Task: estimate the revPBE result for A15 Nb3Ge.
Answer: cell length a 5.184 Å
Experiment gives it a = 5.174 Å (β-W, arc-melted, annealed).

Q: What does r2SCAN0 give for orthorhombic Bi2S3?
A: The orientation-averaged shear modulus G is 15.1 GPa, the polycrystalline Young's modulus E is 38.3 GPa, the polycrystalline Poisson's ratio ν is 0.269, the C11 is 28.8 GPa, the C12 is 15.3 GPa and the C13 is 12.8 GPa.
Measurements on it find a Young's modulus of 41.5 GPa.

Task: estimate the rev-vdW-DF2 result for chalcopyrite MnGeAs2.
Answer: formation energy per atom 0.04 eV per atom

Task: estimate the PBE0 result for SrTa2O6 (Pnma, no. 62).
Answer: cell volume per atom 13.2 Å³ per atom
As measured, SrTa2O6 (Pnma) has a volume of 13.12 Å³/atom (diffraction).

Q: What does optB88-vdW give for chalcopyrite ZnGeP2 (I-42d, no. 122)?
A: The formation energy per atom is -0.24 eV per atom.
In the lab, it shows a formation enthalpy of -96.7 kJ/mol.

Q: What does r2SCAN+D3 give for rock salt NaCl (Fm-3m, no. 225)?
A: The orientation-averaged shear modulus G is 18.4 GPa, the polycrystalline Young's modulus E is 45.7 GPa, the polycrystalline Poisson's ratio ν is 0.244, the C11 is 66.6 GPa, the C12 is 11.3 GPa and the C13 is 11.3 GPa.
Experimentally, it has a shear modulus of 14.7 GPa (halite, 298 K), a Young's modulus of 38 GPa (cubic, polycrystal, 293 K), a Poisson's ratio of 0.25 (rock salt), a C11 of 49.4 GPa (295 K) and a C12 of 12.88 GPa (NaCl type, single crystal, 300 K).

Task: estimate the DFT-LDA result for BaNd2CuO5 (P4/mbm) (remark: in its own antiferromagnetic order; 4f moments left out).
Answer: total magnetic moment per atom 0.00 μB/atom

Q: What does PBE0 give for Tl6SeI4 (P4/mnc, no. 128)?
A: The formation energy per atom is -0.68 eV per atom.
As measured, it has a formation enthalpy of -609.7 kJ/mol, or -0.5745 eV/atom (298 K, EMF).